First-principles data

At the PET-MAD-S 1.6 (machine-learned potential) level, Li2InAl [Fm-3m] shows a Hill shear modulus of 22.86 GPa, a VRH-averaged elastic modulus E of 57.47 GPa, a single-crystal elastic constant C11 of 45.70 GPa, a single-crystal elastic constant C12 of 36.29 GPa, a single-crystal elastic constant C44 of 55.66 GPa and a Poisson's ratio from the Hill-averaged bulk and shear moduli of 0.257.
Measurements on GeS2 (amorphous) find a shear modulus of 8.9 GPa and a Young's modulus of 20 GPa. At the PBE+D3(BJ) level, GeS2 [P42/nmc] shows a Hill shear modulus of 18.61 GPa, a VRH-averaged elastic modulus E of 46.84 GPa, an E − E(I-42d) of 21.05 meV per atom and a Poisson's ratio from the Hill-averaged bulk and shear moduli of 0.259.
Measurements on MoS2 (P63/mmc) at ambient pressure find a Young's modulus of 200 GPa (bulk, approximate), a C11 of 238 GPa (from neutron phonon dispersion) and a C13 of 23 GPa. According to rev-vdW-DF2, molybdenite (MoS2) [P63/mmc, No. 194] (under 1 GPa) has a Hill shear modulus of 45.63 GPa, a VRH-averaged elastic modulus E of 111.5 GPa, a single-crystal elastic constant C11 of 232.2 GPa, a single-crystal elastic constant C12 of 59.12 GPa and a single-crystal elastic constant C13 of 15.58 GPa.
According to PBE+D3(BJ), InBNP [R3m, No. 160] has a Hill shear modulus of 75.74 GPa, a VRH-averaged elastic modulus E of 191.0 GPa, a single-crystal elastic constant C11 of 244.6 GPa, a single-crystal elastic constant C12 of 65.59 GPa, a single-crystal elastic constant C13 of 61.27 GPa and a single-crystal elastic constant C33 of 343.7 GPa.
According to PET-MAD-S 1.6 (machine-learned potential), AlWN2 [P3m1, No. 156] has a Hill shear modulus of 133.1 GPa, a VRH-averaged elastic modulus E of 348.8 GPa, a single-crystal elastic constant C11 of 468.4 GPa, a single-crystal elastic constant C12 of 164.9 GPa, a single-crystal elastic constant C13 of 221.8 GPa and a single-crystal elastic constant C33 of 665.8 GPa.
According to PET-OMat-S (machine-learned potential), PbLaLi2 [Fm-3m, No. 225] has a Hill shear modulus of 24.68 GPa, a VRH-averaged elastic modulus E of 60.46 GPa, a single-crystal elastic constant C11 of 77.21 GPa, a single-crystal elastic constant C12 of 16.34 GPa, a single-crystal elastic constant C44 of 21.45 GPa and a Poisson's ratio from the Hill-averaged bulk and shear moduli of 0.225.
At the SevenNet-0 (machine-learned potential) level, FeCaCO2 [P4/mmm, No. 123] shows a Hill shear modulus of 69.65 GPa, a VRH-averaged elastic modulus E of 183.4 GPa, a single-crystal elastic constant C11 of 266.9 GPa, a single-crystal elastic constant C12 of 144.4 GPa, a single-crystal elastic constant C13 of 57.98 GPa and a single-crystal elastic constant C33 of 456.7 GPa.
According to PET-OMAD-S (machine-learned potential), InYLiP2 [Pmmm, No. 47] has a Hill shear modulus of 30.25 GPa, a VRH-averaged elastic modulus E of 78.52 GPa, a Poisson's ratio from the Hill-averaged bulk and shear moduli of 0.298, a speed of sound (longitudinal, polycrystalline) of 4.647 km/s, a polycrystalline transverse sound velocity of 2.494 km/s and a ΘD (elastic) of 312.8 K.
At the MACE-MPA-0 (machine-learned potential) level, ordered Si0.5Ge0.5O2 [Cmmm, No. 65] shows a Hill shear modulus of 166.9 GPa and a VRH-averaged elastic modulus E of 408.4 GPa.
At the PET-OMat-S (machine-learned potential) level, ZrHf2Lu [Pmm2, No. 25] shows a Hill shear modulus of 54.15 GPa, a VRH-averaged elastic modulus E of 133.6 GPa, a Poisson's ratio from the Hill-averaged bulk and shear moduli of 0.233, a speed of sound (longitudinal, polycrystalline) of 3.788 km/s, a polycrystalline transverse sound velocity of 2.235 km/s and a ΘD (elastic) of 256.1 K.
At the PBE level, zinc-blende Sn0.5Ge0.5 shows a Hill shear modulus of 29.03 GPa, a VRH-averaged elastic modulus E of 71.96 GPa, a single-crystal elastic constant C11 of 74.02 GPa, a single-crystal elastic constant C12 of 32.05 GPa and a single-crystal elastic constant C44 of 36.08 GPa.
According to LDA, InCuBr4 [P2/m, No. 10] has a Hill shear modulus of 10.69 GPa, a VRH-averaged elastic modulus E of 28.09 GPa and a Poisson's ratio from the Hill-averaged bulk and shear moduli of 0.314.
According to PET-OMat-S (machine-learned potential), Al3AsSb2 [P-4m2, No. 115] has a Hill shear modulus of 31.15 GPa, a VRH-averaged elastic modulus E of 78.35 GPa, a single-crystal elastic constant C11 of 101.0 GPa, a single-crystal elastic constant C12 of 21.54 GPa, a single-crystal elastic constant C13 of 39.57 GPa and a single-crystal elastic constant C33 of 82.11 GPa.
At the PET-OMAD-S (machine-learned potential) level, Al4CuRu [P4/mmm, No. 123] shows a Hill shear modulus of 56.73 GPa, a VRH-averaged elastic modulus E of 145.3 GPa, a single-crystal elastic constant C11 of 202.9 GPa, a single-crystal elastic constant C12 of 40.99 GPa, a single-crystal elastic constant C13 of 65.51 GPa and a single-crystal elastic constant C33 of 255.6 GPa.
According to MACE-MPA-0 (machine-learned potential), Pt3Pd [R-3m, No. 166] has a Hill shear modulus of 55.95 GPa, a VRH-averaged elastic modulus E of 155.1 GPa, a single-crystal elastic constant C11 of 328.8 GPa, a single-crystal elastic constant C12 of 190.4 GPa, a single-crystal elastic constant C13 of 171.1 GPa and a single-crystal elastic constant C33 of 318.7 GPa.
According to SevenNet-l3i5+D3(BJ) (machine-learned potential), ordered Cd0.2Zn0.8Te [R3m, No. 160] has a Hill shear modulus of 16.59 GPa, a VRH-averaged elastic modulus E of 44.62 GPa, a single-crystal elastic constant C11 of 75.43 GPa, a single-crystal elastic constant C12 of 36.11 GPa, a single-crystal elastic constant C13 of 31.09 GPa and a single-crystal elastic constant C33 of 84.81 GPa.
According to PBE, In2GaSb3 [I-4m2] (remark: doubtful) has a Hill shear modulus of 20.44 GPa, a VRH-averaged elastic modulus E of 52.19 GPa, a single-crystal elastic constant C11 of 68.10 GPa, a single-crystal elastic constant C12 of 19.34 GPa, a single-crystal elastic constant C13 of 29.01 GPa and a single-crystal elastic constant C33 of 59.71 GPa.
At the PET-MAD-S 1.6 (machine-learned potential) level, GaAgB4C4 [P2/m, No. 10] shows a Hill shear modulus of 72.79 GPa and a VRH-averaged elastic modulus E of 181.6 GPa.
At the MEAM (force field) level, Co3Fe [P-3m1, No. 164] (ordered, space group P-3m1, 25% unlike pairs) shows a Hill shear modulus of 79.05 GPa, a VRH-averaged elastic modulus E of 209.7 GPa, a largest normal-mode wavenumber at the simulation cell's Brillouin-zone center of 294.9 cm^-1 and a total energy with respect to the P-6m2-ordered phase of -0.081 meV per atom.
According to GFN1-xTB (tight binding), ordered AlP0.5As0.5 [R3m, No. 160] has a Hill shear modulus of 33.56 GPa, a VRH-averaged elastic modulus E of 86.57 GPa, a single-crystal elastic constant C11 of 122.2 GPa, a single-crystal elastic constant C12 of 47.35 GPa, a single-crystal elastic constant C13 of 37.91 GPa and a single-crystal elastic constant C33 of 127.4 GPa.
According to SevenNet-0 (machine-learned potential), ordered Ga0.5Al0.5Sb0.75As0.25 [Cm, No. 8] has a Hill shear modulus of 18.67 GPa, a VRH-averaged elastic modulus E of 49.60 GPa, a Poisson's ratio from the Hill-averaged bulk and shear moduli of 0.328, an estimated Vickers hardness (empirical correlation) of 2.819 GPa, a speed of sound (longitudinal, polycrystalline) of 3.965 km/s and a polycrystalline transverse sound velocity of 2.004 km/s.
According to PET-OMat-S+D3(BJ) (machine-learned potential), ordered Sc0.5In0.25Al0.25N [R-3m, No. 166] has a Hill shear modulus of 120.4 GPa, a VRH-averaged elastic modulus E of 301.4 GPa, a single-crystal elastic constant C11 of 384.7 GPa, a single-crystal elastic constant C12 of 125.7 GPa, a single-crystal elastic constant C13 of 96.10 GPa and a single-crystal elastic constant C33 of 417.2 GPa.
At the PBEsol level, ordered In0.5Ga0.5N [P-4m2, No. 115] shows a Hill shear modulus of 73.32 GPa, a VRH-averaged elastic modulus E of 190.8 GPa, a single-crystal elastic constant C11 of 282.0 GPa, a single-crystal elastic constant C12 of 62.13 GPa and a single-crystal elastic constant C13 of 132.2 GPa.
According to PET-MAD-S 1.6+D3(BJ) (machine-learned potential), WMo3S8 [Pmm2] has a Hill shear modulus of 45.44 GPa, a VRH-averaged elastic modulus E of 110.0 GPa and a Poisson's ratio from the Hill-averaged bulk and shear moduli of 0.211.